{"formula": "tetragonal NiCu3", "sg": "I4/mmm, #139", "xc": "HSE06", "mean atomic volume [Å³/atom]": 11.5}
{"formula": "half-Heusler MgLiAs", "xc": "r2SCAN", "mean atomic volume [Å³/atom]": 19.5}
{"formula": "rock-salt BaO", "sg": "Fm-3m", "case": "at 4 GPa", "xc": "PBEsol", "mean atomic volume [Å³/atom]": 19.7}
{"formula": "V3Nb3Ir2", "sg": "R32", "xc": "r2SCAN", "mean atomic volume [Å³/atom]": 15.3}
{"formula": "monoclinic PdCu5Ir4", "sg": "P2/m, #10", "xc": "PBEsol", "mean atomic volume [Å³/atom]": 13.0}
{"formula": "trigonal ReMoS3Se", "sg": "P3m1, #156", "xc": "rVV10", "mean atomic volume [Å³/atom]": 18.9}
{"formula": "tetragonal IrLaP", "sg": "I41md, #109", "xc": "optB88-vdW", "mean atomic volume [Å³/atom]": 21.0}
{"formula": "chalcopyrite MgSiP2", "sg": "I-42d, #122", "case": "-2.25% axial strain in the [001] direction", "measured": "unstrained MgSiP2 (I-42d): volume = 20.65 Å³/atom (diffraction)", "xc": "r2SCAN", "mean atomic volume [Å³/atom]": 20.6}
{"formula": "tetragonal In2AuSbTe2", "sg": "I-4m2, #119", "xc": "TM", "mean atomic volume [Å³/atom]": 33.3}
{"formula": "orthorhombic PbIr", "sg": "Cmcm, #63", "measured": "PbIr (P63/mmc): volume = 19.21 Å³/atom (diffraction)", "xc": "PBEsol", "mean atomic volume [Å³/atom]": 20.7}
{"formula": "orthorhombic Rb4HI3", "sg": "Cmmm, #65", "xc": "PBEsol", "mean atomic volume [Å³/atom]": 44.1}
{"formula": "Cd2ZnSe3", "sg": "P3m1", "xc": "Stillinger-Weber (force field)", "mean atomic volume [Å³/atom]": 25.9}